We ran HSE06@PBE on trigonal Se [P3_221] (+2% (0001) biaxial strain, out-of-plane dimension fixed) and found that its computed smallest direct gap is 1.231 eV. When unstrained Se (P3221) is measured, the smallest direct gap is 1.95 eV (at an unstated temperature).

When ordered In0.8Ga0.2P [R3m] is calculated with hybrid DFT (HSE06), the computed smallest direct gap is 1.345 eV. When In0.8Ga0.2P (alloy, F-43m) is measured, the band gap is 1.54 eV (single crystal, 300 K, direct, absorption).

We ran revPBE on InGaPAs [Pmm2] and found that its computed smallest direct gap is 0.431 eV.

When ordered InCl0.5Br0.5 [Amm2] is calculated with DFT-PBEsol, the computed smallest direct gap is 1.078 eV.

We ran HSE06@PBE on zinc-blende ZnS [F-43m] and found that its computed smallest direct gap is 3.407 eV. Measurements on it find a band gap of 3.84 eV (β, zincblende).

When vacancy-ordered double perovskite Cs2SnCl6 [Fm-3m] (under an applied pressure of 0.5 GPa) is calculated with DFT (LDA), the computed smallest direct gap is 2.383 eV. As measured, Cs2SnCl6 (vacancy-ordered double perovskite, Fm-3m) at ambient pressure has a band gap of 3.9 eV.

When Li8PbO6 (lithium lead oxide) [R-3] (+6.75% shear, axes [1-100] and [0001]) is calculated with DFT-PBE, the computed smallest direct gap is 2.370 eV.

We ran TASK on SnGeSi4 [Imm2] and found that its computed smallest direct gap is 0.703 eV.

When ordered Ge0.5Sn0.5O2 [Cmmm] is calculated with r2SCAN0, the computed smallest direct gap is 3.637 eV.

We ran PBE0@PBE on Sn2Ge3S2Te3 [Cm] (-0.8% uniaxial strain along [010]) and found that its computed smallest direct gap is 1.397 eV.

We ran GW (G0W0 from PBE) on ordered Ga0.5Al0.5N [P3m1] and found that its computed smallest direct gap is 4.075 eV.

We ran DFT-PBE on SnSi3O8 [C2] and found that its computed smallest direct gap is 3.445 eV.

We ran DFT-PBE on In2Ga4ScAlO12 [P1] and found that its computed smallest direct gap is 2.132 eV.

We ran PBE+D3(BJ) on Rb2FBr [P4/mbm] (under an applied pressure of 8 GPa) and found that its computed smallest direct gap is 4.833 eV.

We ran DFT (r2SCAN) on Na2WO4 (sodium tungsten oxide) [Fd-3m] (+0.8% (001) biaxial strain) and found that its computed smallest direct gap is 5.455 eV.

We ran PBE0@PBE on GaAl2Sb3 (gallium aluminum antimonide) [Imm2] and found that its computed smallest direct gap is 2.179 eV.

When cubic RbGeBr3 [Pm-3m] is calculated with DFT (LDA), the computed smallest direct gap is 0.221 eV.

We ran LAK on KScPb2O6 (potassium scandium lead oxide) [Amm2] (under an applied pressure of 8 GPa) and found that its computed smallest direct gap is 1.190 eV.

When ferroelectric LiTaO3 [R3c] (+3.6% (0001) biaxial strain, out-of-plane dimension fixed) is calculated with DFT-PBE, the computed smallest direct gap is 3.577 eV. Experiment gives unstrained LiTaO3 (R3c) a smallest direct gap of 4.9 eV (298 K).

We ran DFT (r2SCAN) on Sc2TaBiO8 (scandium tantalum bismuth oxide) [I-4] (fixed Sc2TaNbO8 cell) and found that its computed smallest direct gap is 2.255 eV.

We ran GFN1-xTB (tight binding) on wurtzite SiGe [P63mc] and found that its computed smallest direct gap is 1.042 eV.

We ran HSE06@PBE on ordered Sn0.5Si0.5O2 [F-43m] and found that its computed smallest direct gap is 4.697 eV.

We ran HSE06@PBE on Pb2MgSe2Te [P-3m1] (+0.8% uniaxial deformation along [0001]) and found that its computed smallest direct gap is 1.254 eV.

When ZrS2 [P-3m1] (-1.5% biaxial strain in the (0001) plane) is calculated with GW (G0W0 from PBEsol), the computed smallest direct gap is 2.228 eV.

We ran HSE06@PBE on LiSbWO6 [Imma] and found that its computed smallest direct gap is 4.795 eV.

When ordered ScIn0.5Ga0.5O3 [P-6m2] (under an applied pressure of 6 GPa) is calculated with DFT-PBEsol, the computed smallest direct gap is 2.845 eV.

When a 2D slab of ordered ZrSSe0.5Te0.5 (under an in-plane biaxial strain of +6%) is calculated with r2SCAN+SOC, the computed smallest direct gap is 0.895 eV.

When ordered Ba0.5Sr0.5HfO3 [Amm2] is calculated with HSE06@PBE, the computed smallest direct gap is 5.717 eV.

When ordered MoS0.5Se0.25Te1.25 [P3m1] is calculated with DFT (LDA) (remark: doubtful: the gap is so narrow that the bands may be crossed or inverted), the computed smallest direct gap is 0.377 eV.

We ran HSE06@PBE on Pb2GaTaN4 (lead gallium tantalum nitride) [P4mm] (under an applied pressure of 9 GPa) and found that its computed smallest direct gap is 1.280 eV.

We ran hybrid DFT (HSE06) on ordered PbS0.125Se0.875 [Pmmm] and found that its computed smallest direct gap is 0.836 eV.

When ordered CsSnCl1.5I1.5 [P-4m2] is calculated with HSE06@PBE, the computed smallest direct gap is 0.610 eV.